compound & symmetry & case & method & remark & result & experiment \\
\hline
TiBeB & P63/mmc & (11-28) surface & r2SCAN meta-GGA & - & E$_{vac}$ − E$_F$ 4.22 eV & - \\
InVI$_3$ & P6$_3$/mmc & - & r2SCAN+rVV10 & - & vertical energy gap from the conduction band edge to the next band up 0.00 eV; minimum splitting between the top two valence bands near the VBM 0.00 eV; minimum eigenvalue of the hole effective-mass tensor 2.75 m_e; maximum eigenvalue of the hole effective-mass tensor 6.43 m_e; splitting between the spin-up and spin-down valence band maxima 0.00 eV; separation ΔE between the top valence band and the next lower band at the hole band edge 0.00 eV & - \\
TiTaW3Hg & P4/nmm & - & r2SCAN meta-GGA & - & volume 17.1 Å3/atom & - \\
NbReO6 & R3m & - & HSEsol & - & net spin moment 0.00 μB per atom & - \\
Hf3S4 & P63/mmc & - & r2SCAN meta-GGA & - & ρ$_{calc}$ 8.08 g/cm³; energy relative to competing phases 115 meV/atom; cohesive energy E$_c$ 6.04 eV/atom; DOS at E$_F$ 0.39 per eV per atom & - \\
Ca7Mg16BeF48 & Pm & (100) surface & r2SCAN meta-GGA & - & surface energy per unit area 0.60 J/m² & - \\
NiRu3IrPt2 & Pnma & (100) surface & r2SCAN meta-GGA & - & adsorption energy E$_{ads}$ of F at the r2SCAN level 0.96 eV & - \\
CsNb$_{16}$V$_9$Cr$_{12}$Si$_6$Bi$_2$ & P$\bar{6}$m2 & - & r2SCAN meta-GGA & - & volume 16.2 Å3/atom & - \\
tetragonal Mn$_2$B & - & - & r2SCAN meta-GGA & - & net spin moment 0.00 μB per atom & - \\
SnHgAg2Te2S2 & C2 & - & r2SCAN+rVV10 & - & net spin moment 0.00 μB per atom & - \\
Zn$_2$SiO$_4$ & Fd$\bar{3}$m & Na interstitial & the study of a defect (r2SCAN, against HSE06's band edges) & - & defect formation enthalpy at mid-gap E$_F$ under the growth conditions most favourable to the defect 4.48 eV; mid-gap formation enthalpy ΔH$_f$ of the Na interstitial (Δμ_Na = 0 relative to the element) 2.76 eV & - \\
CuRu$_3$O$_{12}$ & R3c & - & r2SCAN+U & - & ρ$_{calc}$ 3.12 g/cm³; energy relative to competing phases 63 meV/atom & - \\
TiRuTe & F-43m & (110) surface & r2SCAN meta-GGA & on (110), with the saddle 0.14 eV below the gas & r²SCAN barrier height E$_b$ for dissociative chemisorption of gaseous H$_2$ 0 eV & - \\
Ca$_5$In$_2$Pb$_{13}$ & P4/m & - & r2SCAN meta-GGA & - & net spin moment 0.00 μB per atom & - \\
Ni$_5$PtZn$_2$ & P$\bar{4}$m2 & - & r2SCAN meta-GGA & - & net spin moment 0.39 μB per atom & - \\
NbMn$_2$Co$_4$Bi$_4$ & P4/mmm & - & r2SCAN meta-GGA & - & ΔH$_f$ 0.13 eV/atom & - \\
(10$\bar{1}$3) Mo$_2$GaN surface & P6$_3$/mmc & - & DFT (PBEsol) & - & surface energy per unit area 1.65 J/m² & - \\
Nb3Sb2Te5 & Pn-3m & - & r2SCAN+rVV10 & - & ΔH$_f$ -0.49 eV/atom & - \\
(102) MgZr$_2$N$_3$ surface & Pnma & - & r2SCAN meta-GGA & - & E$_{vac}$ − E$_F$ 2.34 eV & - \\
Li$_3$La$_5$Bi$_3$FeV$_4$O$_{24}$ & P1 & - & HSE06 hybrid DFT & - & theoretical electronic band gap 2.49 eV & - \\
Li$_2$InGaTe$_2$Se$_2$ & C2 & - & HSE06 hybrid DFT & - & theoretical electronic band gap 2.58 eV & - \\
CsNO$_3$ & Pmmn & - & r2SCAN+rVV10 & - & volume 16.7 Å3/atom & CsNO3 (P31): volume 18.00 Å³/atom (diffraction) \\
Be2SnSiAs4 & I-4 & - & HSE06 hybrid DFT & - & theoretical electronic band gap 1.31 eV & - \\
NaSr$_2$SbO$_4$ & Pmn2$_1$ & - & r2SCAN meta-GGA & - & net spin moment 0.00 μB per atom & - \\